Simulation summary

[DFT (PBEsol)] Rb3K2AgSb2 (space group R-3m): atomic volume = 38.1 Å3/atom
[r2SCAN meta-GGA] titanium disulfide (space group Pca2_1), at the lattice parameters of HfS2 (remark: without LO-TO splitting): highest Γ-point phonon frequency = 361 cm^-1
[rVV10] TiAuCl6 (space group P-1): atomic volume = 23.7 Å3/atom
[DFT (PBEsol)] Al2Si2AsP (space group Cm): Vickers hardness (empirical model) = 7.128 GPa, polycrystalline longitudinal elastic wave velocity v_l = 7.173 km/s, polycrystalline transverse sound velocity = 4.090 km/s, Debye temperature from elastic wave velocities = 489.1 K
[DFT (PBEsol)] scheelite-type ScVO4 (space group I41/a): atomic volume = 10.3 Å3/atom; vs experimental value: ScVO4 (I41/amd): volume = 11.72 Å³/atom (diffraction)
[DFT (PBEsol)] Rb3LaCl6 (space group C2/m): atomic volume = 36.3 Å3/atom
[DFT (PBEsol)] In2Ga4NP4As (space group P1), +1% isotropic strain within the (100) plane: minimum optical phonon frequency ω_min at the Γ point (imaginary modes negative) = 63.45 cm^-1
[WC] RbKLi2Te2 (space group P4mm): formation energy from the elements = -1.07 eV/atom
[DFT-LDA] Sc2InGaN4 (space group R3m) (remark: doubtful: it includes the strain energy of another functional's geometry): formation energy from the elements = -1.22 eV/atom
[rev-vdW-DF2] Hf2Al (space group P6_3/mmc): formation energy from the elements = -0.33 eV/atom
[HSE06 hybrid DFT] InAlSb2 (space group I-42d): theoretical VBM–CBM gap = 1.21 eV
[SevenNet-0 (machine-learned potential)] ordered MgS0.8Te0.2 (space group I-4m2), +1.5% isotropic strain within the (001) plane (remark: without LO-TO splitting): highest Γ-point phonon frequency = 332 cm^-1
[r2SCAN meta-GGA] Ti6HfNb2In3 (space group Cmmm), -1.2% biaxial strain in the (001) plane: unit cell dimension a = 4.723 Å, b = 14.12 Å, lattice constant c = 6.659 Å, density = 7.448 g/cc, average nearest-neighbor distance = 2.830 Å, d_min(Ti–first shell) = 2.787 Å
[HISS+SOC] La2AuSi (space group Amm2): atomic volume = 27.3 Å3/atom
[rVV10] Sn3S5Se (space group P31m), -1.5% biaxial strain in the (0001) plane (remark: without LO-TO splitting): highest Γ-point phonon frequency = 314 cm^-1
[HSE06 hybrid DFT] Sc2GaN3 (space group C2/c), at the lattice parameters of Sc2InN3: theoretical minimum vertical band gap = 2.556 eV
[DFT (PBEsol)] Ca2LaLu (space group P4mm): electronic density of states near the Fermi level (within about 0.2 eV) = 1.301 states/eV per atom, mean Fermi speed = 1.644 10⁵ m/s, modulus of rigidity (Hill average) = 14.47 GPa, modulus of elasticity (Hill average) = 36.38 GPa, stiffness matrix element C11 = 49.77 GPa, stiffness matrix element C12 = 3.83 GPa
[HSE06 hybrid DFT] KGeNO (space group Pmmn): formation energy from the elements = -0.59 eV/atom
[HSE06+BSE] GaSb2O4Br (space group P4/mmm): median photon energy of the optical transitions = 5.538 eV
[DFT (PBEsol)] HfTa2 (space group P-62m): electronic density of states near the Fermi level (within about 0.2 eV) = 1.458 states/eV per atom
[DD-r2SCANH] Zn4O3S (space group I-42m), at a pressure of 8 GPa: theoretical minimum vertical band gap = 3.131 eV
[HSE06 hybrid DFT] KRbMg3GeP4 (space group P2), under uniaxial strain of +2.4% in the [001] direction: theoretical minimum vertical band gap = 2.011 eV, strain energy E_s = 1.019 meV atom⁻¹, uniaxial stress (tension positive) = 0.502 GPa
[PET-MAD-S 1.6+D3(BJ) (machine-learned potential)] FrLiHgS2 (space group I-4m2), +1.5% shear strain between [110] and [001]: strain energy E_s = 0.275 meV atom⁻¹, shear stress = 0.242 GPa
[DFT (PBEsol)] TaW2Ti (space group C2/m): theoretical VBM–CBM gap = 0.00 eV
[r2SCAN meta-GGA] La2Co2O3S2 (space group I4/mmm) (remark: not the ground state): magnetic moment = 0.67 Bohr magnetons per atom
[r2SCAN+D3(BJ)] mercury selenide (space group Pnma): atomic volume = 27.7 Å3/atom; vs experimental value: HgSe (F-43m): volume = 28.07 Å³/atom (diffraction)
[r2SCAN meta-GGA] HgCd2Zn3Te6 (space group P3m1): formation energy from the elements = -0.48 eV/atom
[MACE-MPA-0 (machine-learned potential)] PdAgO2 (space group Pmna): formation energy from the elements = -0.44 eV/atom
[SCAN+rVV10] CsMgP (space group P4/nmm): formation energy from the elements = -0.80 eV/atom
[DFT (PBEsol)] Zr3Au3Cu2 (space group P-62m) (remark: without LO-TO splitting): highest Γ-point phonon frequency = 225 cm^-1
[r2SCAN meta-GGA] YCuSnS3 (space group Ama2): orientationally averaged electronic relative permittivity ε_r,∞ = 8.077, n_∞ (orientational average) = 2.842
[DFT (PBEsol)] Sb4AlN5 (space group R3m): atomic volume = 18.0 Å3/atom